Crystal; Space group; System; Method; Volume [Å³ per atom]; experimental value
hexagonal ZrCo6P4; P-6m2; +1.2% (10-10) biaxial strain; PET-OMat-S (machine-learned potential); 11.7; -
orthorhombic HfZrW2Si2; Amm2; -; MACE-MPA-0 (machine-learned potential); 16.6; -
tetragonal Bi5GeS4; I4/m; -; r2SCAN; 26.6; -
KNaCeCl6; Cm; -; PBEsol; 29.8; -
tetragonal magnesium orthogermanate (Mg2GeO4); I-42d; -3% (001) biaxial strain; HSE06; 11.8; unstrained Mg2GeO4 (Fd-3m): volume = 10.01 Å³/atom (diffraction)
orthorhombic TiNi2; Immm; -; r2SCAN; 12.2; -
FeGa2Al6; P-62m; -; WC; 15.7; -
cubic Ir7Pb; Fm-3m; -; PBEsol; 15.0; -
orthorhombic IrNiPd4; Amm2; -0.75% (001) biaxial strain; PBEsol; 13.8; -
orthorhombic BaSrZr2O6; Pmma; Pmma-ordered, unlike-pair fraction 33%; r2SCAN; 14.4; -
monoclinic RbOsOBr4; C2/m; -; rev-vdW-DF2; 26.1; -
trigonal Mo2TaV3C4; P-3m1; -; HSE06; 11.2; -
Y2GaAlN4; C2/m; +1% uniaxial strain along [010]; HSE06; 11.6; -
alpha-tin; Fd-3m; -; WC; 34.9; volume = 34.19 Å³/atom (diffraction)
monoclinic La2ZnPtO6; C2/m; -; r2SCAN; 12.6; -
tetragonal SrCa3Mg4; P4/mmm; -; HSE06; 33.1; -
tetragonal La5Cu4Al; P4/mmm; -; r2SCAN+SOC; 24.9; -
orthorhombic Au2Ag6Bi; Immm; under 3 GPa; PBEsol; 17.6; -
trigonal CoAu2PdIn; P3m1; -; PBEsol; 17.4; -
tetragonal Pt3In; I4/mmm; uniaxial strain ∥ [110]: +2.4%; r2SCAN; 16.4; unstrained Pt3In (Pm-3m): volume = 15.86 Å³/atom (diffraction)
RuNi2Cu5; C2/m; -; r2SCAN; 11.6; -
orthorhombic AgFe2SbTe4; Aem2; -1.2% (001) biaxial strain; SevenNet-0 (machine-learned potential); 31.2; -
trigonal Sc2TiC3; P-3m1; -; r2SCAN; 11.9; -
BaCaAg2As2; P-3m1; -0.75% uniaxial strain along [11-20]; BEEF-vdW; 25.9; -